Simulation summary

Within r2SCAN, BiCdPt2 (space group #187) is found to have an enthalpy of formation of -0.30 eV atom⁻¹. Sr(HF)2(HF2)F (space group Cmce) was studied in r2SCAN, where its enthalpy of formation equals -2.54 eV atom⁻¹. Within r2SCAN+rVV10, Ti2CdC (space group P63/mmc) is found to have an enthalpy of formation of -0.64 eV atom⁻¹. Within r2SCAN+rVV10, Ba2O6PaY (space group #225) is found to have an enthalpy of formation of -3.66 eV atom⁻¹. Within r2SCAN+rVV10, Br2PdPtSe (space group #44) is found to have an enthalpy of formation of -0.36 eV atom⁻¹. Within r2SCAN, Ga2O3 (space group #1) is found to have an enthalpy of formation of -2.01 eV atom⁻¹. In the lab, Ga2O3 (monoclinic beta, C2/m) shows a formation enthalpy of -1090 kJ/mol. Cs2CaH4 (space group I4/mmm) was studied in r2SCAN+rVV10, where its enthalpy of formation equals -0.48 eV atom⁻¹. Within r2SCAN+rVV10, AuCrSe2 (space group #166) is found to have an enthalpy of formation of -0.53 eV atom⁻¹. Zr3Te2 (space group I4/mmm) was studied in r2SCAN+rVV10, where its enthalpy of formation equals -0.85 eV atom⁻¹. ordered HgI0.5Cl0.5 (space group #107) was studied in HSE06+D3, where its enthalpy of formation equals -0.49 eV atom⁻¹. Ga6Pd2Pt (space group #164) was studied in r2SCAN, where its enthalpy of formation equals -0.50 eV atom⁻¹. GeP2 (space group #121) was studied in r2SCAN+rVV10, where its enthalpy of formation equals 0.01 eV atom⁻¹.